| formula | symmetry | system | lab value | functional | result |
|---|---|---|---|---|---|
| Si2GeN4 | Fd-3m | - | - | PET-OMat-S+D3(BJ) (machine-learned potential) | cell volume per atom 8.8 Å³ per atom |
| Al2Si2O7 | - | thin (001)-oriented layer, thickness: approx. 9 Å, indexing: ordered cell, substitution: In for outermost Al | - | hybrid DFT (HSE06) | calculated Eg (direct) 3.532 eV |
| B20 NiSi | P213 | - | NiSi (Pnma): volume 12.09 Å³/atom (diffraction) | DFT (PBEsol) | cell volume per atom 11.2 Å³ per atom |
| Cd2SSe(11-20) slab | #160 | slab thickness = 6.3 Å | - | PBE+D3(BJ) | ionization potential (IP) 5.73 eV |
| YScGaN3 | #156 | point defect C(N) (next to 3 Ga and 3 Sc), 1-in-12 replacement | - | mBJ | largest atomic spin magnetic moment 0.346 μB |
| SnGe2 | P-6m2 | neutral Ge-on-Sn antisite (next to 3 Ge and 1 Sn), 36-atom cell, Sn-rich | - | DFT (PBE) | E_form -0.12 eV |
| InGa7Se8 | P3m1 | neutral Ga vacancy (site 4 of 7), 48-atom cell | - | PBE+D3(BJ) | calculated energy separation between the highest filled and lowest empty states 0.000 eV |
| Zr4CN3 | C2/m | (010) surface, 6.5 Å film | - | DFT (r2SCAN) | average DOS within approximately ±0.2 eV of the Fermi level 0.452 states/eV per atom |